Computed values

Ga2NAs in P3m1, No. 156 was studied in MACE-MPA-0 (machine-learned potential), where its formation energy equals -0.14 eV per atom. In the lab, bulk Cd4HgTe5 (alloy, F-43m) shows a band gap of 1.05 eV (300 K, optical transmission). Within GGA-PBEsol, the (100) face of Cd4HgTe5 (cadmium mercury telluride) in I-4, No. 82 (d_slab = 20.5 Å) is found to have a calculated band gap of 0.63 eV. Cd3CoSe4 (cadmium cobalt selenide) in Amm2, No. 38 was studied in PET-OMat-S (machine-learned potential), where its volume equals 27.6 Å³ per atom. Within GGA-PBEsol, the (110) face of Fe-Pt-Ni compound Fe2PtNi3 in P4/mmm, No. 123 (d_slab = 3.6 Å) is found to have a density of states within about 0.2 eV of the Fermi level of 1.132 states/eV per atom, a spin polarisation near the Fermi level of -61.29 % and a largest spin moment on one atom of 2.926 μB. Within GGA-PBE, neutral niobium on the tantalum site (Nb_Ta) in TaNbO5 (tantalum niobium oxide) in Pm, No. 6 (28 atoms per supercell, pure elements as reference) (remark: doubtful) is found to have a formation energy of 0.58 eV. Within DFT-LDA, the (001) surface of C49 TiSi2 in Cmcm (9.0 Å film) is found to have a density of states within about 0.2 eV of the Fermi level of 0.365 states/eV per atom. Within DFT-LDA, Si4GeC3 in P-43m (remark: doubtful) is found to have a density of states within about 0.4 eV of the Fermi level of 0.096 states/eV per atom. The (001) face of rocksalt RbBr in Fm-3m, No. 225 (d_slab = 10.2 Å) was studied in HSE, where its electron affinity equals 1.26 eV.